First-principles data

compound & space group & case & method & remark & computed E_g [eV] & experiment \\
\hline
AlY6Li & P-6m2 & - & DFT-PBE & - & 0.00 & - \\
rhombohedral Hf2O10Ti2Zr & No. 160 & - & vdW-DF & - & 1.88 & - \\
trigonal C6Si5Sn & No. 156 & -1.5% biaxial strain in the (10-10) plane & DFT-PBEsol & - & 0.60 & - \\
orthorhombic K2SnTe3 & No. 64 & - & GLLB-SC & - & 1.94 & - \\
beta-cobalt aluminide & - & at 10 GPa & DFT-r2SCAN & - & 0.00 & CoAl (Pm-3m) at ambient pressure: band gap = 0 eV (metallic, no gap) \\
Cu2In3 & C2/m & at 5 GPa & DFT-PBEsol & - & 0.00 & - \\
cubic K2TeBr6 & Fm-3m & - & PBE0@PBE & - & 3.20 & K2TeBr6 (P21/c): optical gap = 2.17 eV (optical) \\
tetragonal Cd2STe & No. 123 & - & TPSS & - & 0.00 & - \\
monoclinic Nb2O8TaV & No. 10 & - & BLYP & - & 0.00 & - \\
rhombohedral C5GeSi4 & No. 160 & on the lattice of SnSi4C5 & GFN1-xTB (tight binding) & - & 2.53 & - \\
CdZnO2 & P3m1 & - & DFT-HSE06 & - & 1.24 & - \\
willemite-II silicon nitride & - & - & DFT-r2SCAN & - & 4.77 & Si3N4 (amorphous): band gap = 5.0 eV (298 K) \\
tetragonal Al2CoIr & No. 123 & +2% uniaxial strain along [110], other dimensions held & DFT-PBE & - & 0.00 & - \\
monoclinic O7ScSi2Y & No. 5 & +3.6% biaxial strain in the (001) plane, other dimensions held & HSE03 & - & 5.86 & - \\
trigonal titanium dioxide & No. 152 & - & PBE0 & - & 5.83 & TiO2 (phase not stated): band gap = 3.05 eV (above 800 K) \\
trigonal Re2SSe2Te & No. 156 & - & PBE+D3(BJ) & - & 0.00 & - \\
rhombohedral C5NbTa2Ti2 & No. 160 & -1% uniaxial strain along [0001] & DFT-PBEsol & - & 0.00 & - \\
tetragonal KO8Rb2Ta & No. 121 & - & GW (G₀W₀@PBE) & - & 6.21 & - \\
monoclinic InSbTe3 & No. 9 & on the lattice of BiSbTe3 & DFT-PBE & - & 0.52 & - \\
NaGaSi2O6 & C2/c & +2.25% uniaxial strain along [100] & HSE06@PBE & - & 5.82 & - \\
Sn2GeSiO8 & Pmmm & -1% biaxial strain in the (100) plane & DFT-r2SCAN & - & 2.18 & - \\
hexagonal NbSe4V & No. 187 & +1.6% biaxial strain in the (0001) plane & DFT-r2SCAN & - & 0.00 & - \\
Y2InGaO6 & P-6m2 & at 3 GPa & GW (G₀W₀@PBEsol) & - & 3.68 & - \\
CaBe2Ge2-type Pd2Sb2Sr & - & - & DFT-r2SCAN & - & 0.00 & band gap = 0 eV (CaBe2Ge2 type, a metal, no gap) \\
BrGe2IP2Sn2 & - & isolated sheet, +0.75% biaxial strain in its plane & DFT-r2SCAN & doubtful: the k-points may have missed a band edge, or a crossing of bands & 1.17 & - \\
orthorhombic Al4AsP3 & No. 38 & - & DFT-r2SCAN & - & 1.68 & - \\
trigonal B2NP & No. 156 & +1% uniaxial strain along [1-100] & B3PW91 & - & 1.62 & - \\
tetragonal NbO6RuSr2 & No. 123 & -1% uniaxial strain along [110] & DFT-PBE & - & 0.00 & - \\
Ba2ZrTiO6 & Fm-3m & - & DFT-PBEsol & - & 2.29 & Ba2ZrTiO6 (alloy, Pm-3m): band gap = 3.3 eV (diffuse reflectance) \\
tetragonal Ruddlesden-Popper Sr3Hf2O7 & I4/mmm & - & DFT-HSE06 & - & 5.17 & - \\
Fe2Co2Ni & R3m & -4.5% biaxial strain in the (0001) plane & DFT-PBE & - & 0.00 & - \\
Tl2SnSe3 & P-1 & - & DFT-HSE06 & - & 1.16 & Tl2SnSe3 (Pnma): band gap = 1.3 eV \\